{"compound": "In2GaAl3N6", "space_group": "P3m1, trigonal", "method": "rSCAN", "conduction-band effective mass [mₑ]": 0.36}
{"compound": "Ti2Ga3", "space_group": "P4/m, tetragonal", "method": "r2SCAN meta-GGA", "E_form [eV/atom]": -0.51}
{"compound": "rock-salt LaN", "space_group": "Fm-3m, cubic", "system": "+1% isotropic strain within the (001) plane", "method": "PBEsol+SOC", "cell volume per atom [Å^3/atom]": 18.3, "observed": "unstrained LaN (Fm-3m): volume = 18.62 Å³/atom (diffraction)"}
{"compound": "CoCu", "space_group": "P-6m2, hexagonal", "method": "PET-OMat-S (machine-learned potential)", "modulus of rigidity (Hill average) [GPa]": 65.43, "Hill-averaged Young's modulus [GPa]": 174.1, "elastic stiffness constant C11 [GPa]": 290.5, "elastic stiffness constant C12 [GPa]": 159.5, "elastic stiffness constant C13 [GPa]": 88.21, "elastic stiffness constant C33 [GPa]": 295.2}
{"compound": "ordered In0.75Ga0.25Se", "space_group": "P3m1, trigonal", "system": "under uniaxial strain of -1% in the [11-20] direction", "method": "HSE06@PBE", "calculated E_gap [eV]": 1.02}
{"compound": "α-quartz SiO2", "method": "DFT-LDA", "remark": "doubtful: the cell is unstable against strain in DFT", "elastic stiffness constant C44 [GPa]": 49.79, "observed": "C44 = 57.94 GPa (α-quartz, single crystal, 298 K)"}
{"compound": "GaAl4As4Sb", "space_group": "R3m", "system": "-2.4% biaxial strain in the (0001) plane, other dimensions held", "method": "DFT (PBE)", "mean distance to the closest neighbouring atom [Å]": 2.473, "min. Sb–1NN distance [Å]": 2.570, "maximum distance from Sb to its first-shell neighbors [Å]": 2.652}
{"compound": "ordered W0.5Mo0.5S2", "space_group": "P-6m2, hexagonal", "method": "rev-vdW-DF2", "cell volume per atom [Å^3/atom]": 17.9}